Computed values

At the r²SCAN level, tetragonal SrMoO4 (temperature: 300 K) shows a lattice heat conductivity of 3.7 W/(m·K), an isotopically pure κph of 3.8 W/(m·K), a lattice contribution to the thermal conductivity with 100 nm grains of 2.9 W/(m·K), a lattice thermal diffusivity of 1.7 mm²/s, a CV per unit volume of 2.16 MJ/(m³ K) and a heat-capacity-weighted anharmonic linewidth-to-frequency ratio in percent of 2.1. In experiments on it, the thermal conductivity is 0.04 W/(cm K) (scheelite, single crystal, along a).
At the r²SCAN level, Ag3Mg2PtO6 (C2/m) (at 600 K) (remark: metallic, and in good metals electrons carry most of the heat; the lattice part leaves out scattering by electrons, so may be too high) shows a lattice heat conductivity of 6.9 W/(m·K), an isotopically pure κph of 7.0 W/(m·K), a lattice contribution to the thermal conductivity with 100 nm grains of 4.5 W/(m·K), a lattice thermal diffusivity of 2.2 mm²/s, a CV per unit volume of 3.09 MJ/(m³ K) and a heat-capacity-weighted anharmonic linewidth-to-frequency ratio in percent of 2.4.
At the r2SCAN+U level, Y2MnPdO6 (P21/c) (at 300 K) shows a lattice heat conductivity of 4.7 W/(m·K), an isotopically pure κph of 4.7 W/(m·K), a lattice contribution to the thermal conductivity with 100 nm grains of 3.3 W/(m·K), a lattice thermal diffusivity of 1.6 mm²/s, a CV per unit volume of 2.87 MJ/(m³ K) and a heat-capacity-weighted anharmonic linewidth-to-frequency ratio in percent of 2.2.
According to r2SCAN+U, Mn2Pd3O8 (C2/m) (at 300 K) has a κL along a of 10 W/(m·K), a κ_lat (b axis) of 19 W/(m·K) and a lattice thermal conductivity along the c axis of 21 W/(m·K).
At the r2SCAN+U level, NiGa2TeO6 (C2/c) (at 600 K) shows a κL along a of 3.3 W/(m·K), a κ_lat (b axis) of 3.2 W/(m·K) and a lattice thermal conductivity along the c axis of 5.0 W/(m·K).
At the r²SCAN level, NdZnPO (R-3m, No. 166) (temperature: 600 K) shows a κL along a of 5.2 W/(m·K), a κ_lat (b axis) of 5.2 W/(m·K) and a lattice thermal conductivity along the c axis of 2.9 W/(m·K).
At the r²SCAN level, CuCrTeO6 (P42nm) (at 300 K) shows a lattice heat conductivity of 13 W/(m·K), an isotopically pure κph of 13 W/(m·K), a lattice contribution to the thermal conductivity with 100 nm grains of 8.4 W/(m·K), a lattice thermal diffusivity of 4.2 mm²/s, a CV per unit volume of 2.98 MJ/(m³ K) and a heat-capacity-weighted anharmonic linewidth-to-frequency ratio in percent of 1.3.
At the r²SCAN level, orthorhombic Ba2P2O7 (temperature: 600 K) shows a lattice heat conductivity of 0.87 W/(m·K), an isotopically pure κph of 0.87 W/(m·K), a lattice contribution to the thermal conductivity with 100 nm grains of 0.80 W/(m·K), a lattice thermal diffusivity of 0.40 mm²/s, a CV per unit volume of 2.19 MJ/(m³ K) and a heat-capacity-weighted anharmonic linewidth-to-frequency ratio in percent of 7.2.
According to r²SCAN, Gd2S3-type Sc2O3 (temperature: 300 K) has a κL along a of 3.7 W/(m·K), a κ_lat (b axis) of 6.4 W/(m·K) and a lattice thermal conductivity along the c axis of 2.4 W/(m·K). In experiments on Sc2O3 (bixbyite, Ia-3), the thermal conductivity is 16.5 W/(m K) (303 K, undoped) and the thermal conductivity is 17 W/(m K) (298 K).
At the r²SCAN level, Y2PdO4 (Pbca, No. 61) (temperature: 600 K) shows a lattice heat conductivity of 4.1 W/(m·K), an isotopically pure κph of 4.2 W/(m·K), a lattice contribution to the thermal conductivity with 100 nm grains of 3.6 W/(m·K), a lattice thermal diffusivity of 1.4 mm²/s, a CV per unit volume of 2.97 MJ/(m³ K) and a heat-capacity-weighted anharmonic linewidth-to-frequency ratio in percent of 4.3.
At the r2SCAN+U level, SrMn4O8 (C2/m, No. 12) (temperature: 300 K) shows a κL along a of 9.4 W/(m·K), a κ_lat (b axis) of 19 W/(m·K) and a lattice thermal conductivity along the c axis of 6.6 W/(m·K).
According to r²SCAN, A-type Y2O3 (temperature: 600 K) has a lattice heat conductivity of 2.9 W/(m·K), an isotopically pure κph of 2.9 W/(m·K), a lattice contribution to the thermal conductivity with 100 nm grains of 2.6 W/(m·K), a lattice thermal diffusivity of 1.0 mm²/s, a CV per unit volume of 2.89 MJ/(m³ K) and a heat-capacity-weighted anharmonic linewidth-to-frequency ratio in percent of 7.7.
According to r²SCAN, BaTb2ZnO5 (Pnma, No. 62) (temperature: 600 K) has a κL along a of 1.9 W/(m·K), a κ_lat (b axis) of 2.4 W/(m·K) and a lattice thermal conductivity along the c axis of 1.9 W/(m·K).
At the r²SCAN level, LaBiO3 (R3c) (at 300 K) shows a lattice heat conductivity of 2.6 W/(m·K), an isotopically pure κph of 2.6 W/(m·K), a lattice contribution to the thermal conductivity with 100 nm grains of 2.1 W/(m·K), a lattice thermal diffusivity of 1.2 mm²/s, a CV per unit volume of 2.10 MJ/(m³ K) and a heat-capacity-weighted anharmonic linewidth-to-frequency ratio in percent of 4.3.
According to r²SCAN, Hf3GeO8 (P-43m, No. 215) (temperature: 600 K) has a lattice heat conductivity of 3.5 W/(m·K), an isotopically pure κph of 3.6 W/(m·K), a lattice contribution to the thermal conductivity with 100 nm grains of 2.8 W/(m·K), a lattice thermal diffusivity of 1.0 mm²/s, a CV per unit volume of 3.56 MJ/(m³ K) and a heat-capacity-weighted anharmonic linewidth-to-frequency ratio in percent of 4.5.
At the r²SCAN level, Sr6AlIr2O12 (C2/m, No. 12) (temperature: 600 K) shows a κL along a of 1.7 W/(m·K), a κ_lat (b axis) of 2.2 W/(m·K) and a lattice thermal conductivity along the c axis of 1.8 W/(m·K).
At the r²SCAN level, MgZn3S4 (P-43m, No. 215) (temperature: 600 K) shows a lattice heat conductivity of 8.2 W/(m·K), an isotopically pure κph of 8.3 W/(m·K), a lattice contribution to the thermal conductivity with 100 nm grains of 4.0 W/(m·K), a lattice thermal diffusivity of 4.2 mm²/s, a CV per unit volume of 1.98 MJ/(m³ K) and a heat-capacity-weighted anharmonic linewidth-to-frequency ratio in percent of 3.2.
According to r2SCAN+rVV10, LiSrBi (Pnma, No. 62) (temperature: 600 K) has a lattice heat conductivity of 1.2 W/(m·K), an isotopically pure κph of 1.2 W/(m·K), a lattice contribution to the thermal conductivity with 100 nm grains of 1.0 W/(m·K), a lattice thermal diffusivity of 0.83 mm²/s, a CV per unit volume of 1.43 MJ/(m³ K) and a heat-capacity-weighted anharmonic linewidth-to-frequency ratio in percent of 5.5.
At the r²SCAN level, CuV3O8 (P-1, No. 2) (temperature: 600 K) shows a lattice heat conductivity of 3.6 W/(m·K), an isotopically pure κph of 3.6 W/(m·K), a lattice contribution to the thermal conductivity with 100 nm grains of 3.0 W/(m·K), a lattice thermal diffusivity of 1.2 mm²/s, a CV per unit volume of 3.00 MJ/(m³ K) and a heat-capacity-weighted anharmonic linewidth-to-frequency ratio in percent of 5.3.
At the r²SCAN level, kagome FeSn (temperature: 600 K) (remark: metallic, and in good metals electrons carry most of the heat; by PBEsol, their part is 24 W/(m K) at 300 K; the lattice part leaves out scattering by electrons, so may be too high) shows a κL along a of 2.9 W/(m·K), a κ_lat (b axis) of 2.9 W/(m·K) and a lattice thermal conductivity along the c axis of 2.8 W/(m·K).
According to r2SCAN+rVV10, β-GaSe (P63/mmc) (at 600 K) has a κL along a of 12 W/(m·K), a κ_lat (b axis) of 12 W/(m·K) and a lattice thermal conductivity along the c axis of 0.88 W/(m·K).
At the r²SCAN level, Ca2CuO2F2 (I4/mmm, No. 139) (temperature: 300 K) shows a lattice heat conductivity of 7.7 W/(m·K), an isotopically pure κph of 7.7 W/(m·K), a lattice contribution to the thermal conductivity with 100 nm grains of 6.0 W/(m·K), a lattice thermal diffusivity of 2.7 mm²/s, a CV per unit volume of 2.84 MJ/(m³ K) and a heat-capacity-weighted anharmonic linewidth-to-frequency ratio in percent of 2.9.
According to r2SCAN+rVV10, CuGaBrCl3 (P1) (at 300 K) has a lattice heat conductivity of 0.80 W/(m·K), an isotopically pure κph of 0.80 W/(m·K), a lattice contribution to the thermal conductivity with 100 nm grains of 0.65 W/(m·K), a lattice thermal diffusivity of 0.51 mm²/s, a CV per unit volume of 1.57 MJ/(m³ K) and a heat-capacity-weighted anharmonic linewidth-to-frequency ratio in percent of 7.4.
At the r2SCAN+rVV10 level, CdZnTe2 (P3m1, No. 156) (temperature: 300 K) shows a lattice heat conductivity of 4.8 W/(m·K), an isotopically pure κph of 4.9 W/(m·K), a lattice contribution to the thermal conductivity with 100 nm grains of 2.8 W/(m·K), a lattice thermal diffusivity of 3.8 mm²/s, a CV per unit volume of 1.28 MJ/(m³ K) and a heat-capacity-weighted anharmonic linewidth-to-frequency ratio in percent of 1.7. When Cd0.5Zn0.5Te (alloy, F-43m) is measured, the thermal conductivity is 2.473 W/(m K) (295 K, photopyroelectric diffusivity and effusivity).